Sc2Co (I4/mcm): theory against experiment

### Formation energy
| source | value | notes |
|---|---|---|
| AM05 | -0.234 eV/atom | calculated |
| optB88-vdW | -0.312 eV/atom | calculated |
| revTPSS | -0.205 eV/atom | calculated |
| r2SCAN+D3 | -0.141 eV/atom | calculated |
| HSE | -0.063 eV/atom | calculated |
| GGA-PBE | -0.256 eV/atom | calculated |
| rVV10 | -0.268 eV/atom | calculated |
| rev-vdW-DF2 | -0.284 eV/atom | calculated |
| GGA-PBEsol | -0.258 eV/atom | calculated |
| PBE0 | -0.091 eV/atom | calculated |
| SevenNet-0 (machine-learned potential) | -0.309 eV/atom | calculated |
| LDA | -0.303 eV/atom | calculated |
| vdW-DF2 | -0.334 eV/atom | calculated |
| r²SCAN | -0.134 eV/atom | calculated |
| measured | -80.2 kJ/mol, or -0.277 eV per atom | formation enthalpy, give or take 0.02, by direct synthesis calorimetry |
| measured | -80.09 kJ/mol, or -0.2767 eV/atom | formation enthalpy, powder, direct synthesis calorimetry |

### Volume
| source | value | notes |
|---|---|---|
| rVV10 | 18.62 Å³/atom | calculated |
| r2SCAN0 | 20.48 Å³/atom | calculated |
| MS-B86bl | 18.87 Å³/atom | calculated |
| r2SCAN+D4 | 18.54 Å³/atom | calculated |
| PBE+D3 | 17.84 Å³/atom | calculated |
| HSE | 18.51 Å³/atom | calculated |
| LDA | 17.12 Å³/atom | calculated |
| r²SCAN | 18.74 Å³/atom | calculated |
| rev-vdW-DF2 | 18.14 Å³/atom | calculated |
| LAK | 20.1 Å³/atom | calculated |
| PBE0 | 19.64 Å³/atom | calculated |
| GGA-PBE | 18.63 Å³/atom | calculated |
| r2SCAN+rVV10 | 18.53 Å³/atom | calculated |
| GGA-PBEsol | 17.85 Å³/atom | calculated |
| measured | 19.04 Å³/atom | diffraction |

### Lattice constant c
| source | value | notes |
|---|---|---|
| r2SCAN+rVV10 | 5.601 Å | calculated |
| rev-vdW-DF2 | 5.601 Å | calculated |
| vdW-DF-cx | 5.561 Å | calculated |
| RPBE | 5.692 Å | calculated |
| optB86b-vdW | 5.584 Å | calculated |
| GGA-PBEsol | 5.547 Å | calculated |
| LDA | 5.488 Å | calculated |
| revPBE+D3 | 5.511 Å | calculated |
| LAK | 5.706 Å | calculated |
| HSE | 5.959 Å | calculated |
| PBE0 | 5.745 Å | calculated |
| GGA-PBE | 5.634 Å | calculated |
| r2SCAN+D4 | 5.603 Å | calculated |
| r²SCAN | 5.623 Å | calculated |
| measured | 5.616 Å | CuAl2 type |
| measured | 5.618 Å | diffraction |